DFT results

## Rh5Pd (P4/mmm), (110) surface, 7.6 Å film
LDA results
calculated E_gap: 0.00 eV

## OSiSr3 (Imma, no. 74)
LDA results
remark: doubtful: the gap is so narrow that the bands may be crossed or inverted
calculated E_gap: 0.04 eV
observed: OSiSr3 (Pnma): optical gap 0.84 eV (from a Tauc plot for a direct gap, at room temperature, by diffuse reflectance, on a pressed powder)

## ordered GaP0.4Sb0.6 (Imm2, no. 44), (010) slab, 10.3 Å thick film
HSE06 results
calculated E_gap: 0.97 eV
observed: GaP0.4Sb0.6 (alloy, zinc blende, F-43m): band gap 1.04 eV (film, 300 K, spectroscopic ellipsometry)

## ReSiTa (P-62m, no. 189), (10-10) slab, 5.9 Å thick film
MS1 results
calculated E_gap: 0.00 eV
observed: bulk ReSiTa (Ima2): band gap 0 eV (a metal, no gap)

## GaPt3 (I4/mcm, no. 140), (101) slab, 11.2 Å thick film
PBEsol results
calculated E_gap: 0.00 eV

## GaSrZn (P63/mmc, no. 194), (11-20) slab, 4.5 Å thick film
HSE06 results
calculated E_gap: 0.00 eV

## SrW2S6 (C2/m)
r2SCAN0 results
calculated E_gap: 2.12 eV

## AsBaCdF (P4/nmm, no. 129), (100) slab, 8.8 Å thick film
WC results
calculated E_gap: 1.17 eV

## S2SnZn (Cm, no. 8), nanosheet, thickness of 3 layers
HSE06+D3 results
calculated E_gap: 2.34 eV

## CdSTe3Zn3 (Cm, no. 8)
PBEsol results
calculated E_gap: 0.72 eV

## AsCs2Tl (Amm2, no. 38)
HSE06 results
calculated E_gap: 0.69 eV

## Au4BiPd4, (100)-oriented film, approximately 9 Å thick, indexed in the ordered unit cell, with Cu on the outermost Au sites
HISS results
calculated E_gap: 0.00 eV